Computed values

Crystal & Symmetry & Case & experimental value & Method & Theoretical band gap [eV] \\
\hline
Mo$_2$S$_6$Ta & No. 8 & - & - & vdW-DF-cx & 0.00 \\
FLaO$_4$Te & No. 12 & (0 1 0) surface plane, 7.6 Å thick & - & SG4 & 3.23 \\
SrMgPtGa2 & Imm2 & - & - & TM & 0.00 \\
Ag$_2$AlMn$_2$S$_6$ & - & slab model of the (010) surface, thickness t ≈ 10 Å (ordered-cell indices), Te substitution at the outermost S sites & - & r²SCAN & 0.00 \\
FePtPdNi & R3m & - & - & HSE06 & 0.00 \\
tetragonal InTe & No. 140 & - & band gap = 0.4 eV (tetragonal TlSe-type, 77 K, scanning tunnelling spectroscopy) & LDA & 0.00 \\
ordered Hf$_{0.25}$Zr$_{0.75}$S$_2$ & No. 166 & 2D sheet, 3 monolayers & - & r2SCAN+rVV10 & 1.33 \\
Ti2AlC & R3m & (11-20) surface, 7.6 Å film & bulk Ti2AlC (MAX phase): band gap = 0 eV (metallic, no gap) & PBEsol & 0.00 \\